trigonal YOF
functional: r²SCAN
V/N: 13.1 A^3/atom
expt.: volume = 13.10 Å³/atom (diffraction)

Y10NiAl3 (space group P6_3/mmc)
functional: r²SCAN
V/N: 27.5 A^3/atom

Hf2S (space group P6_3/mmc)
functional: r²SCAN
V/N: 19.4 A^3/atom

Li2Ta3N5 (space group C2/m)
functional: r²SCAN
V/N: 9.9 A^3/atom

Mg2MnTa2O8 (space group C2/c)
functional: r2SCAN+U
V/N: 11.4 A^3/atom

LaHfRh (space group P4/nmm)
functional: r²SCAN
V/N: 24.3 A^3/atom

CeNi5 (space group P6/mmm)
functional: r²SCAN
V/N: 13.4 A^3/atom
expt.: volume = 13.72 Å³/atom (diffraction)

Sr4OCl6 (space group P6_3mc)
functional: r²SCAN
V/N: 25.6 A^3/atom
expt.: volume = 25.33 Å³/atom (293 K, diffraction)

LiZnPS4 (space group I-4)
functional: r²SCAN
V/N: 21.4 A^3/atom
expt.: volume = 20.96 Å³/atom (diffraction)

Hf2AlSi (space group Amm2)
functional: r²SCAN
V/N: 18.0 A^3/atom

Hf2Ge (space group I4/mcm)
functional: r²SCAN
V/N: 19.2 A^3/atom

ordered Rb0.5Li0.5Cl (space group Cmcm)
functional: r2SCAN+rVV10
V/N: 26.0 A^3/atom

Zr3CuO (space group Cmcm)
functional: r²SCAN
V/N: 16.4 A^3/atom

PN5S3F2 (space group R3m)
functional: r2SCAN+rVV10
V/N: 15.5 A^3/atom

CaLaPt8B2 (space group P6/mmm)
functional: r²SCAN
V/N: 16.4 A^3/atom

CuBe2GaSe4 (space group I-42m)
functional: r²SCAN
V/N: 19.4 A^3/atom